Computed values

r²SCAN run on wurtzite cadmium(II) sulfide finished: volume = 25.5 Å3/atom; vs experiment: volume = 25.12 Å³/atom (diffraction)
LDA run on Ru3RhN (space group Pm-3m) finished: volume = 12.1 Å3/atom
GGA-PBEsol run on Al2TlCAs (space group P4mm), (001) plane strained biaxially by +1% finished: volume = 20.4 Å3/atom
PET-MAD-S 1.6+D3(BJ) (machine-learned potential) run on Al2Ga5P2As5 (space group R3m), uniaxial strain ε = -1.5% along [1-100] finished: volume = 21.6 Å3/atom